Simulation summary

alpha-Ti2Se | r2SCAN+rVV10, for the best-conducting or the mean polarisation (remark: above a zero of ε1 at 1.03 eV that is too damped to count) | energy of the lowest plasmon for the best-conducting or the mean polarisation: 20.40 eV
SrMg3SiN4 (space group I41/a) | r2SCANh | volume: 12.4 Å³/atom; vs experimental value: volume 12.40 Å³/atom (293 K, diffraction)
DyZn5 (space group P6/mmm) | r²SCAN | density: 8.23 g/cm³ | energy above competing phases: -4 meV/atom | states at Fermi level: 0.29 per eV per atom
cubic Nd4OsIn (space group No. 216) | r2SCAN, with independent particles | film's extinction coefficient k at 193 nm: 2.08 | film's refractive index n at 193 nm: 0.89 | thickness for an optical density of 3 at 193 nm: 55 nm
orthorhombic molybdenum diphosphide (space group No. 36) | r²SCAN | shear modulus: 135 GPa | Young's modulus: 325 GPa
monoclinic AcSiSe3 (space group No. 14) | r²SCAN | bulk modulus: 41 GPa
orthorhombic BaSr2UN4 (space group No. 42) | r²SCAN | lattice thermal conductivity along a at 300 K by the Boltzmann equation in r2SCAN: 3.28 W/(m K) | lattice thermal conductivity along b at 300 K by the Boltzmann equation in r2SCAN: 5.66 W/(m K) | lattice thermal conductivity along c at 300 K by the Boltzmann equation in r2SCAN: 2.66 W/(m K) | free path beyond which half of the heat is carried at 300 K by the Boltzmann equation in r2SCAN: 24.9 nm | mean lattice thermal conductivity with one isotope of each element at 300 K by the Boltzmann equation in r2SCAN: 3.87 W/(m K) | share of the heat-carrying phonons' scattering that is by four-phonon collisions at 300 K by the Boltzmann equation in r2SCAN: 11.3 %
(11-20)-oriented trigonal Co2Al2Si surface (space group No. 164), non-spin-polarized | r²SCAN | surface energy: 2.06 J/m2
Na2HfWO6 (space group R-3) | r²SCAN | volume: 12.0 Å³/atom
hexagonal ScMgSbTe (space group No. 186) | r2SCAN+rVV10 | bulk modulus: 58 GPa
orthorhombic La6BO6N3 (space group No. 63) | HSE | calculated band gap: 2.02 eV
tetragonal MgCdZn2O4 (space group No. 121) | r²SCAN | volume: 12.8 Å³/atom
(11-1)-oriented monoclinic Ca2BiScO6 surface (space group No. 14) | r²SCAN | surface energy: 1.30 J/m2
tetragonal SrPbTi2O6 (space group No. 123) | r²SCAN | density: 6.70 g/cm³ | energy above competing phases: 15 meV/atom | cohesive energy: 6.09 eV/atom
monoclinic silver tellurite (space group No. 14) | DD-r2SCANH with spin-orbit coupling | calculated band gap: 3.61 eV
hexagonal zinc selenide (space group No. 186) | HSE | lattice thermal conductivity along a at 300 K by the Boltzmann equation in HSE06: 15.55 W/(m K) | lattice thermal conductivity along b at 300 K by the Boltzmann equation in HSE06: 15.55 W/(m K) | lattice thermal conductivity along c at 300 K by the Boltzmann equation in HSE06: 12.21 W/(m K) | free path beyond which half of the heat is carried at 300 K by the Boltzmann equation in HSE06: 112.9 nm | mean lattice thermal conductivity with one isotope of each element at 300 K by the Boltzmann equation in HSE06: 15.22 W/(m K) | share of the heat-carrying phonons' scattering that is by four-phonon collisions at 300 K by the Boltzmann equation in HSE06: 14.2 %; vs experimental value: ZnSe (cubic, F-43m): thermal conductivity 18 W/(m K) (single crystal)